{"compound": "Ni₃Ga", "space_group": "I4/mmm", "system": "-1.5% strain applied along the [110] axis", "method": "DFT (r2SCAN)", "unit-cell edge length a [Å]": 3.608, "unit-cell parameter c [Å]": 6.771, "mass density [g/cc]": 9.264, "mean nearest-neighbour distance [Å]": 2.474, "d_min(Ga–first shell) [Å]": 2.474, "longest Ga bond length in the first coordination shell [Å]": 2.566}
{"compound": "Hg₇Se₅Te₂", "space_group": "R3m", "system": "+1.5% equibiaxial strain in (0001), other strain components zero", "method": "hybrid DFT (HSE06)", "calculated band gap Eg [eV]": 0.0}
{"compound": "Y₂TaNbN₄O₂", "space_group": "Pm", "method": "LAK", "reciprocal of the direction-averaged inverse hole effective mass [m0]": 0.946}
{"compound": "Y₂TiPd₆", "space_group": "P6/mmm", "system": "using the Y₂TiCu₆ cell parameters", "method": "DFT (r2SCAN)", "DOS near EF (about ±0.2 eV) [states/eV per atom]": 0.692, "spin polarisation of the electronic states near the Fermi level [%]": 12.00, "largest single-site spin moment (m_max) [Bohr magnetons]": 0.623}
{"compound": "Mn₂FePtNi₈", "space_group": "Cm", "system": "under biaxial strain of +1.6% in the (100) plane", "method": "DFT-PBEsol", "average volume per atom [A^3/atom]": 11}
{"compound": "SnB₂O₃F₂", "space_group": "P31m", "method": "DFT (r2SCAN)", "formation energy [eV per atom]": -2.5}
{"compound": "NiPt₂Cu₃", "space_group": "Pmmm", "method": "hybrid DFT (HSE06)", "DOS near EF (about ±0.2 eV) [states/eV per atom]": 0.323, "spin polarisation of the electronic states near the Fermi level [%]": -31.41, "largest single-site spin moment (m_max) [Bohr magnetons]": 1.343}
{"compound": "FeBr₃", "space_group": "R-3", "system": "pressure: 0.5 GPa", "method": "LDA+U", "largest single-site spin moment (m_max) [Bohr magnetons]": 3.876, "measured": "FeBr3 (R-3) at ambient pressure: ordered moment = 4.9 μB (single crystal, for Fe, 4.8 K, single-crystal neutron diffraction)"}
{"compound": "Al₅Sb₃Te₃", "space_group": "Pmm2", "system": "under biaxial strain of +1% in the (001) plane", "method": "DFT (r2SCAN)", "calculated minimum direct band gap [eV]": 1.219}
{"compound": "PtPdSi₂", "space_group": "P2₁/m", "method": "DFT-PBEsol", "average volume per atom [A^3/atom]": 15}
{"compound": "CaPb₂Te₂Se", "space_group": "Immm", "method": "DFT (r2SCAN)", "polycrystalline transverse sound velocity [km/s]": 1.957, "Debye temperature ΘD from the average sound velocity [K]": 203.0}
{"compound": "Ru₃Ni₃GeSi₅", "space_group": "P4mm", "method": "hybrid DFT (HSE06)", "bulk modulus B0 [GPa]": 207}
{"compound": "PdNiGe₂", "space_group": "P2₁/m", "system": "-2.4% strain applied along the [001] axis", "method": "DFT-PBEsol", "average volume per atom [A^3/atom]": 14}
{"compound": "La₂ZrSn₂", "space_group": "Immm", "method": "r2SCAN+D3(BJ)-ATM", "DOS near EF (about ±0.2 eV) [states/eV per atom]": 0.860}
{"compound": "MnFe2Al", "space_group": "P4/mmm", "method": "hybrid DFT (HSE06)", "remark": "doubtful", "average volume per atom [A^3/atom]": 14}
{"compound": "Nb₂PtCo₃", "space_group": "R-3m", "system": "-1% strain applied along the [1-100] axis", "method": "DFT (r2SCAN)", "average volume per atom [A^3/atom]": 13}